First-principles data

## ZnHgSTe (P3m1, No. 156), +1.5% biaxial strain in the (0001) plane
r²SCAN results
strain component in the direction normal to (0001): -1.000 %

## orthorhombic ZnSb (Pbca), +2% uniaxial strain along [100], other dimensions held
MACE-MPA-0+D3(BJ) (machine-learned potential) results
remark: without LO-TO splitting
highest-frequency Γ mode without LO–TO splitting: 195 cm^-1
lab value: unstrained ZnSb (orthorhombic, Pbca): highest zone-centre phonon 195 cm⁻¹ (single crystal, infrared reflectivity)

## Be3Na2S4 (P-6m2, No. 187), +2.4% biaxial strain in the (0001) plane
HSE06@PBE results
calculated band gap: 3.55 eV

## ordered Sn2.25Si0.75O4 (C222, No. 21)
r²SCAN results
length of lattice vector a: 11.73 angstrom
b-axis lattice constant: 11.98 angstrom
lattice parameter c: 5.727 angstrom
mass per unit volume: 5.811 g cm⁻³
mean nearest-neighbour distance: 1.913 angstrom
shortest bond length from Si to its first coordination sphere: 1.761 angstrom

## cubic BaCl2 (Fm-3m)
PET-OMAD-S+D3(BJ) (machine-learned potential) results
Hill shear modulus: 7.98 GPa
aggregate Young's modulus Y (VRH): 22.28 GPa
E − E(Pnma): 19.84 meV atom⁻¹
Poisson's ratio (Voigt–Reuss–Hill average): 0.396
longitudinal sound velocity v_l (polycrystalline): 3.507 km s⁻¹
polycrystalline shear wave velocity: 1.457 km s⁻¹

## ordered Ga0.5Al1.5O3 (R-3, No. 148), +2% uniaxial strain along [11-20], other dimensions held
GGA-PBE results
strain energy per atom: 4.349 meV atom⁻¹
longitudinal stress in uniaxial tension (+) or compression (−): 8.004 GPa

## ZnSnMg4O6 (P2/m, No. 10), at 2 GPa
GGA-PBEsol results
length of lattice vector a: 5.321 angstrom
b-axis lattice constant: 3.043 angstrom
lattice parameter c: 7.733 angstrom
mass per unit volume: 5.003 g cm⁻³
mean nearest-neighbour distance: 2.115 angstrom
shortest bond length from O to its first coordination sphere: 2.035 angstrom

## CsH2SbO4 (P21)
GGA-PBE results
mass per unit volume: 3.585 g cm⁻³
mean nearest-neighbour distance: 1.526 angstrom
length of lattice vector a: 5.162 angstrom
b-axis lattice constant: 7.024 angstrom
lattice parameter c: 8.474 angstrom
∠(a, c) of the conventional cell: 104.8 degrees

## Zn5Cd5S2Se8 (Cm, No. 8)
Stillinger-Weber (force field) results
cell volume per atom: 24.5 Å^3/atom

## Ba2Si3Ge (C222)
GGA-PBEsol results
mass per unit volume: 4.684 g cm⁻³
mean nearest-neighbour distance: 2.681 angstrom
length of lattice vector a: 6.559 angstrom
b-axis lattice constant: 14.21 angstrom
lattice parameter c: 6.564 angstrom

## MnFe7 (P-6m2, No. 187)
GGA-PBEsol results
density of states within about 0.2 eV of the Fermi energy: 1.197 states/eV per atom

## tausonite (strontium titanium trioxide), at 4 GPa
GGA-PBE results
lowest Γ-point phonon frequency excluding acoustic modes (imaginary reported as negative): -75.35 cm^-1
average electronic part of the relative permittivity: 6.289
mean long-wavelength refractive index: 2.508
n_e − n_o: 0.000
lab value: SrTiO3 (cubic, Pm-3m) at ambient pressure: refractive index 2.38 (at 656.3 nm); SrTiO3 (perovskite, Pm-3m) at ambient pressure: electronic permittivity 5.2; SrTiO3 (phase not stated) at ambient pressure: size of the birefringence 0.001 (single crystal, 99% 18O-substituted, ferroelectric, approximate low-temperature maximum, zero field, rotating analyzer)

## HgSnSTe (Pmm2, No. 25)
HSE results
calculated band gap: 0.00 eV

## AlGaSc2O6 (P-6m2, No. 187), +1.2% uniaxial strain along [11-20]
GGA-PBEsol results
strain energy per atom: 0.938 meV atom⁻¹
longitudinal stress in uniaxial tension (+) or compression (−): 2.510 GPa

## 2H-carborundum, -0.75% biaxial strain in the (0001) plane
PET-OMat-S (machine-learned potential) results
remark: without LO-TO splitting
highest-frequency Γ mode without LO–TO splitting: 814 cm^-1
lab value: unstrained SiC (3C (zinc blende), F-43m): highest zone-centre phonon 797.5 cm⁻¹ (292 K, FTIR reflectance)

## HfWV2Si4 (Pm)
DFT-LDA results
formation energy per atom: -0.42 eV per atom

## Ta3Nb5N8 (P3m1), -2.4% biaxial strain in the (0001) plane
GGA-PBE results
density of states within about 0.4 eV of the Fermi energy: 0.092 states/eV per atom

## B3 aluminium arsenide, +1% biaxial strain in the (001) plane, other dimensions held
GLLB-SC results
hole effective mass m_h* harmonically averaged over directions: 0.270 m₀

## Ta3Nb2VN6 (P-6), +1% uniaxial strain along [0001], other dimensions held
PET-OMAD-S (machine-learned potential) results
strain energy per atom: 2.008 meV atom⁻¹
longitudinal stress in uniaxial tension (+) or compression (−): 5.829 GPa

## Ti2ZrHfSi4 (Pmmm, No. 47)
GGA-PBEsol results
formation energy per atom: -0.58 eV per atom

## H2SiMoO6 (R-3, No. 148)
r²SCAN results
formation energy per atom: -1.64 eV per atom

## ScBN2 (P4/mmm, No. 123)
GGA-PBE results
mean Fermi speed: 4.568 10⁵ m/s
Hill shear modulus: 122.4 GPa
aggregate Young's modulus Y (VRH): 305.0 GPa
C11: 431.7 GPa
C12: 41.89 GPa
C13: 132.2 GPa

## Na2TaNbO6 (R-3)
DFT-LDA results
remark: doubtful
electron effective mass m*: 0.46 m₀

## Nb3Ta2ZrN6 (C2/m, No. 12), at 4 GPa
PET-MAD-S 1.6 (machine-learned potential) results
cell volume per atom: 10.9 Å^3/atom

## L12 Pd3La, -3% biaxial strain in the (001) plane
GGA-PBEsol results
lowest Γ-point phonon frequency excluding acoustic modes (imaginary reported as negative): 97.32 cm^-1

## Ta2RuAlPb4O12 (I4/mmm, No. 139)
GGA-PBEsol results
largest atomic spin magnetic moment: 0.550 μB

## InTe (Fm-3m)
MACE-MPA-0 (machine-learned potential) results
Hill shear modulus: 14.99 GPa
aggregate Young's modulus Y (VRH): 39.46 GPa
C11: 66.46 GPa
C12: 20.54 GPa
C44: 11.19 GPa

## WTiCN (P3, No. 143)
PW91 results
remark: doubtful: it includes the strain energy of another functional's geometry
formation energy per atom: -0.70 eV per atom

## CuPtCo (P3m1, No. 156)
GGA-PBE results
formation energy per atom: 0.02 eV per atom

## GeC3O8 (C2), +3% uniaxial strain along [100]
r²SCAN results
hole effective mass m_h* harmonically averaged over directions: 2.020 m₀
strain energy per atom: 3.142 meV atom⁻¹
longitudinal stress in uniaxial tension (+) or compression (−): 4.165 GPa

## Hf2Mg3O7 (Cmc2_1, No. 36), +4.5% biaxial strain in the (001) plane
MACE-MPA-0 (machine-learned potential) results
cell volume per atom: 12.2 Å^3/atom

## Ga2InScO6 (P3m1, No. 156), +1% biaxial strain in the (0001) plane, other dimensions held
GGA-PBEsol results
mean nearest-neighbour distance: 2.027 angstrom
shortest bond length from Sc to its first coordination sphere: 1.933 angstrom
longest Sc bond length in the first coordination shell: 2.141 angstrom